Calculated properties

r2SCAN gives Mn3Co4Ga (I4/mmm, No. 139) a volume of 11 Å³/atom.
HSE06 gives Li2InAsI6 (R-3) a theoretical band gap of 2.1 eV.
MACE-MPA-0 (machine-learned potential) gives Ti2Mg3Al3 (Pmmm) (remark: without LO-TO splitting) a highest zone-center phonon frequency of 322 cm-1.
HSE06 gives CsPbBr3 (P4/mbm) (-3% uniaxial strain along [001], other dimensions held) (remark: doubtful: the result may have an error that comes from the set-up or the analysis) a mean electron effective mass of 0.26 m_e.
PBEsol predicts that Cu2MnGa (Fm-3m, No. 225) has a formation energy of 0.0 eV/atom.
LDA predicts that K2AgBr7 (I4/mmm) has a formation energy of -1.1 eV/atom.
r2SCAN gives B2 VRu (initial structure: P4/mmm) a density of 9.444 g/cm³, a mean distance to the nearest neighbour of 2.589 Å, a lattice constant a of 2.990 Å and a shortest distance from Ru to another atom of 2.589 Å. When VRu (Pm-3m) is measured, a = 3.003 Å (polycrystal, X-ray diffraction).
PBEsol predicts that Ru3IrNiAl5 (P4mm, No. 99) has a lowest optical phonon at the zone centre (negative if imaginary) of 76.63 cm⁻¹.
vdW-DF2 predicts that Ge3SiC4 (Pm, No. 6) has a theoretical band gap of 0.0 eV.
BEEF-vdW gives WNb2Pt (Amm2, No. 38) (lattice parameters set to WMo2Pt values) a theoretical band gap of 0.0 eV.
LAK gives Ba4SbAsBr2 (I-4m2, No. 119) (lattice parameters set to Sr4SbAsBr2 values) a theoretical smallest direct gap of 0.521 eV.
HSE06 predicts that MoN (P63/mmc, No. 194) (+0.8% axial strain in the [1-100] direction) has a theoretical band gap of 0.0 eV. Measurements on unstrained MoN (phase not stated) find a band gap of 0 eV (a metal, no gap).
PBEsol gives AgGaS2 (R-3m, No. 166) (shear strain of +0.75% between the [11-20] and [1-100] directions) an energy relative to the unstrained cell of 0.039 meV/atom and a shear stress of 0.243 GPa.
r2SCAN gives Sc4Ni6SiGe (P-3m1) (+1.6% uniaxial strain along [11-20], other dimensions held) a mean distance to the nearest neighbour of 2.527 Å, a shortest distance from Ge to its first shell of neighbours of 2.458 Å and a longest distance from Ge to its first shell of neighbours of 2.466 Å.
r2SCAN predicts that beta-Al2TiO5 has a theoretical band gap of 3.5 eV.
r2SCAN gives Na2Nb2SeS5 (Cm, No. 8) a density of 3.921 g/cm³, a mean distance to the nearest neighbour of 2.555 Å, a lattice constant a of 14.38 Å, a lattice constant b of 3.442 Å, a lattice constant c of 8.061 Å and a β of the conventional cell of 90.61 °.
MACE-MPA-0 (machine-learned potential) gives Ti2P2O9 (P21/c, No. 14) (+0.8% axial strain in the [010] direction) an energy relative to the unstrained cell of 0.219 meV/atom and a uniaxial stress, positive in tension of 0.533 GPa.
PBEsol gives MgZrNi (P-62m, No. 189) a bulk modulus of 108 GPa.
rVV10 gives Kr (Fm-3m) (at 8 GPa) (remark: doubtful) a hole mass (harmonic mean over directions) of 0.903 m_e.
r2SCAN predicts that In5AlP5Sb (Pmm2) (-1% uniaxial strain along [100]) has a lattice constant a of 4.156 Å, a lattice constant b of 4.199 Å, a lattice constant c of 17.89 Å, a density of 4.669 g/cm³, a mean distance to the nearest neighbour of 2.540 Å and a shortest distance from Al to its first shell of neighbours of 2.418 Å.
r2SCAN gives AuSn5Sb4 (I4/mmm, No. 139) a lattice constant a of 4.286 Å, a lattice constant c of 30.17 Å, a density of 7.654 g/cm³ and a mean distance to the nearest neighbour of 2.960 Å.
HSE06@PBE predicts that MgCdZn2O4 (Pm, No. 6) (under biaxial strain of +1% in the (010) plane) has a theoretical smallest direct gap of 2.367 eV.
LDA gives Mg6S4SeTe (Cm, No. 8) (remark: doubtful) a hole mass (harmonic mean over directions) of 0.535 m_e.
HSE06 gives AuAlGeSe4 (I-4, No. 82) a volume of 25 Å³/atom.